Simulation summary

## ScSb2Se2S2Br [C2/m], -1% uniaxial strain along [010]
rVV10 results
lowest optical phonon at the zone centre (negative if imaginary): 47.56 cm⁻¹

## monoclinic AuGeTaO$_5$ [C2/c, #15], on the lattice of AgGeTaO5
HSE06 results
calculated band gap: 2.5 eV

## tetragonal ordered Hf$_{0.5}$Zr$_{0.5}$GeO$_4$ [I$\bar{4}$m2, #119], +0.8% biaxial strain in the (100) plane
r²SCAN results
calculated smallest direct gap: 4.976 eV

## tetragonal ordered Cs$_{0.5}$K$_{0.5}$MgSb$_{0.75}$As$_{0.25}$ [I4mm, #107]
HSE06 results
highest zone-centre vibration of the computed cell: 286.4 cm⁻¹
energy of mixing from CsKMg2Sb2 and CsKMg2As2 in the P4mm structure: 10.14 meV/atom

## rhombohedral InFeB$_2$O$_6$ [R$\bar{3}$, #148]
PET-OMat-S (machine-learned potential) results
remark: not the ground state
volume: 10 Å³ per atom

## monoclinic ZnSiP$_2$ [Cm, #8]
GGA-PBEsol results
highest zone-centre vibration of the computed cell: 509.6 cm⁻¹

## monoclinic AgGaP$_2$S$_6$ [C2, #5]
rVV10 results
electron effective mass: 0.30 electron masses

## HgCd4Se2Te3 [R3m]
HSE06 results
formation energy: -0.6 eV per atom

## rhombohedral Mn [R$\bar{3}$m, #166], +1% biaxial strain in the (0001) plane
r²SCAN results
volume: 11 Å³ per atom
experiment: unstrained Mn (I-43m): volume = 12.21 Å³/atom (298 K, diffraction)

## Pd2Cu [P63/mmc]
r²SCAN results
density of states within about 0.2 eV of the Fermi level: 1.002 states/eV per atom
Drude plasma energy (mean over directions): 6.402 eV
Drude plasma energy (in the basal plane): 6.860 eV
Drude plasma energy (along c): 5.371 eV
resistivity times mean free path, ρλ (mean over directions): 6.488 10⁻¹⁶ Ω m²
resistivity times mean free path, ρλ (in the basal plane): 5.608 10⁻¹⁶ Ω m²

## tetragonal BaZnGa$_2$Si [I$\bar{4}$m2, #119]
BEEF-vdW results
formation energy: -0.3 eV per atom

## rhombohedral Ti$_7$NbC$_4$ [R3m, #160]
MACE-MPA-0 (machine-learned potential) results
bulk modulus: 146 GPa

## trigonal InAl$_5$N$_6$ [P31m, #157]
GGA-PBEsol results
formation energy: -1.2 eV per atom

## monoclinic Bi$_2$GaO$_4$F [C2/m, #12]
B1WC results
calculated band gap: 3.4 eV

## rhombohedral CsKS [R$\bar{3}$m, #166]
DSH results
calculated smallest direct gap: 4.698 eV

## tetragonal Rb$_2$LiZrOF$_5$ [I4mm, #107]
SevenNet-l3i5 (machine-learned potential) results
bulk modulus: 36 GPa

## tetragonal CuRh<sub>2</sub>MgB [P4/mmm]
GGA-PBEsol results
remark: without LO-TO splitting
highest zone-center phonon: 668 cm⁻¹

## Rb4K4Se3S [Pm]
optB88-vdW results
remark: doubtful: it includes the strain energy of another functional's geometry
energy of mixing from RbKS and RbKSe in the Pnma structure: 2.066 meV/atom

## rhombohedral ordered SrTe$_{0.25}$Se$_{0.75}$ [R$\bar{3}$m, #166]
r²SCAN results
lattice constant a: 4.508 Å
lattice constant c: 44.29 Å
density: 4.569 g/cm³
mean distance to the nearest neighbour: 3.174 Å

## orthorhombic Mn$_2$FeRu [Pmm2, #25], at 4 GPa
GGA-PBEsol results
volume: 11 Å³ per atom

## tetragonal ScCoFeGe$_2$ [I$\bar{4}$m2, #119], -1.5% biaxial strain in the (001) plane
GGA-PBEsol results
volume: 14 Å³ per atom

## monoclinic BaAgBiSeS$_2$ [Pm, #6]
GGA-PBEsol results
formation energy: -0.9 eV per atom

## rhombohedral CaYB$_2$O$_6$ [R$\bar{3}$, #148]
HSE06 results
lowest optical phonon at the zone centre (negative if imaginary): 113.3 cm⁻¹

## rhombohedral BaAu$_3$Si [R3m, #160]
AM05 results
volume: 23 Å³ per atom

## CrNi5 [Cmmm]
vdW-DF-cx results
magnetic moment: 0.2 μB per atom

## monoclinic AlBN$_2$ [Cm, #8], +1.5% biaxial strain in the (001) plane, other dimensions held
HSE06 results
calculated smallest direct gap: 4.752 eV

## tetragonal Pd$_3$Au [I4/mmm, #139], -0.75% biaxial strain in the (100) plane
HSE06 results
remark: without LO-TO splitting
highest zone-center phonon: 195 cm⁻¹

## rhombohedral ordered AlAs$_{0.4}$P$_{0.6}$ [R3m, #160], -1.5% biaxial strain in the (0001) plane
r²SCAN results
strain normal to the (0001) plane: 0.767 %

## tetragonal Ta$_3$Mo$_2$Rh [P4/mmm, #123]
PET-OMAD-S (machine-learned potential) results
lowest optical phonon at the zone centre (negative if imaginary): 73.72 cm⁻¹

## trigonal ordered GaTe$_{0.75}$Se$_{0.25}$ [P3m1, #156], at 6 GPa
LDA results
lowest optical phonon at the zone centre (negative if imaginary): 33.92 cm⁻¹

## hexagonal NaCaP [P$\bar{6}$2m, #189]
HSE06 results
calculated band gap: 2.1 eV

## tetragonal Li$_2$CdSnS$_4$ [I$\bar{4}$2m, #121], +1.5% biaxial strain in the (001) plane
GGA-PBEsol results
volume: 22 Å³ per atom
experiment: unstrained Li2CdSnS4 (Pmn21): volume = 22.48 Å³/atom (296 K, diffraction)